Computed values

LiCuIn2Te4 in I-4, no. 82 by DFT-HSE06 → highest zone-centre vibration of the computed cell 332.7 cm⁻¹, energy of mixing from CuInTe2 and LiInTe2 in the I-42d structure 4.435 meV/atom
In2Ga2AlP5 in Imm2, no. 44 by DFT-PBEsol (remark: without LO-TO splitting) → top optical phonon 427 cm⁻¹
MnGa4 in Im-3m, +2% biaxial strain in the (001) plane by PBEsol+DMFT → theoretical band gap 0.0 eV [lab value: unstrained MnGa4 (Im-3m): band gap 0 eV (a metal, no gap)]
InGa2P2As in I-4m2, no. 119, at a pressure of 2 GPa by vdW-DF3-opt2 → theoretical smallest direct gap 0.722 eV
AgCuNi2O4 in P-6m2 by PET-OMat-S (machine-learned potential) → bulk modulus 126 GPa
MoPd2 in R-3m, no. 166 by DFT-HSE06 → density of states within about 0.2 eV of the Fermi level 0.771 states/eV per atom, mean Fermi velocity 5.564 10⁵ m/s
HfZrO in P3m1, no. 156, +1.2% shear deformation between [0001] and [1-100] by WC → theoretical band gap 0.0 eV
SrMg2Bi2 in I4/mmm, no. 139, ε_biax = +1% in the (001) plane by DFT-r2SCAN → volume 32 Å³ per atom